Computed values

When NaMgHI₂ (P2/m, No. 10) is calculated with SevenNet-0+D3(BJ) (machine-learned potential) (remark: without LO-TO splitting), the highest optical phonon frequency at Γ is 1760 cm-1.

When LaBiIn2O6 (R32) is calculated with MACE-MPA-0 (machine-learned potential) (remark: without LO-TO splitting), the highest optical phonon frequency at Γ is 588 cm-1.

When a 2D sheet of thallium gallium telluride is calculated with HSE06@PBE, the theoretical minimum vertical band gap is 1.282 eV.

We ran PBE on Sr₂HfSnO₆ (P4/mmm, No. 123) (at 4 GPa) and found that its ΔV/V0 is -2.430 %.

When BaPbO3 (Imma) (+0.8% biaxial strain in the (001) plane) is calculated with PBE, the average volume per atom is 16.7 Å^3/atom. As measured, unstrained BaPbO3 (Imma) has a volume of 15.44 Å³/atom (diffraction).

When NiAuSn₆Bi₂ (C2, No. 5) (-1.5% biaxial strain in the (010) plane) is calculated with PBEsol, the distance from nickel to the furthest atom in its first coordination sphere is 2.762 Å and the relative change in the (010) interplanar spacing is 1.439 %.

When InAlPBi (R3m, No. 160) is calculated with MACE-MPA-0 (machine-learned potential), the stiffness matrix element C44 is 16.67 GPa.

We ran PBEsol on Sn₃Ge₃N₈ (R3̄m, No. 166) (+1.5% biaxial strain in the (0001) plane) and found that its CBM effective mass is 0.11 m_0.

When SiMo₄Ge₇ (Pm, No. 6) (+0.5% biaxial strain in the (001) plane) is calculated with PBEsol, the distance from silicon to the furthest atom in its first coordination sphere is 2.665 Å and the relative change in the (001) interplanar spacing is -0.258 %.

When hcp Al (P63/mmc) (-1.6% biaxial strain in the (0001) plane) is calculated with SevenNet-l3i5 (machine-learned potential), the average volume per atom is 16.3 Å^3/atom. Measurements on unstrained Al (Fm-3m) find a volume of 16.60 Å³/atom (diffraction).

When Pb₂SnTiO₆ (R3m, No. 160) is calculated with PBE, the frequency of the lowest Γ-point optical mode (negative values denote imaginary frequencies) is -90.13 cm-1, the mean high-frequency relative permittivity is 6.638, the long-wavelength refractive index n∞ averaged over polarisation directions is 2.576 and the extraordinary minus ordinary refractive index is -0.041.

We ran r²SCAN+rVV10 on lanthanum chromite (Pnma, No. 62) (spins alternating (001) planes) and found that its theoretical minimum vertical band gap is 2.146 eV. When LaCrO3 (orthorhombic, Pnma) is measured, the optical gap is 3.4 eV (optical measurement).

When Mn6ZnGeC2 (P4/mmm) is calculated with SevenNet-l3i5 (machine-learned potential), the B0 is 161 GPa.

We ran PBEsol on SnSbF (P6̄m2, No. 187) and found that its formation energy per atom is -0.76 eV/atom.

When rock-salt sodium bromide (Fm3̄m, No. 225) (-1.2% biaxial strain in the (001) plane) is calculated with PBE+D3(BJ), the frequency of the lowest Γ-point optical mode (negative values denote imaginary frequencies) is 138.4 cm-1, the mean high-frequency relative permittivity is 2.930, the long-wavelength refractive index n∞ averaged over polarisation directions is 1.712 and the extraordinary minus ordinary refractive index is 0.000. In the lab, unstrained NaBr (B1, Fm-3m) shows a refractive index of 1.6412 (at 589 nm). In the lab, unstrained NaBr (Fm-3m) shows an electronic permittivity of 2.59.

When lanthanum lutetium oxide (C2/m, No. 12) (-0.75% uniaxial strain along [010]) is calculated with PBE, the distance from lutetium to the furthest atom in its first coordination sphere is 2.252 Å and the average lateral strain is 0.264 %.